{"formula": "zinc-blende InP", "sg": "F-43m", "case": "-2% uniaxial strain along [111]", "xc": "PET-OMat-S+D3(BJ) (machine-learned potential)", "remark": "without LO-TO splitting", "top zone-centre optical mode [cm⁻¹]": 302, "measured": "unstrained InP (zinc blende (B3), F-43m): highest zone-centre phonon = 306.9 cm⁻¹ (confocal micro-Raman)"}
{"formula": "Pt", "case": "at 5 GPa", "xc": "GGA-PBEsol", "density of states within about 0.2 eV of the Fermi energy [states/eV per atom]": 1.743, "average Fermi velocity [10⁵ m/s]": 4.410, "VRH shear modulus G [GPa]": 74.41, "Hill Young's modulus EH [GPa]": 207.0, "C11 [GPa]": 392.0, "C12 [GPa]": 279.1, "measured": "Pt (Fm-3m) at ambient pressure: shear modulus = 61 GPa (polycrystal, 291 K, pure, cast), Young's modulus = 167 GPa (polycrystal, drawn), C12 = 245.8 GPa (single crystal, 300 K, inelastic X-ray scattering); Pt (cubic, Fm-3m) at ambient pressure: C11 = 346.7 GPa (single crystal)"}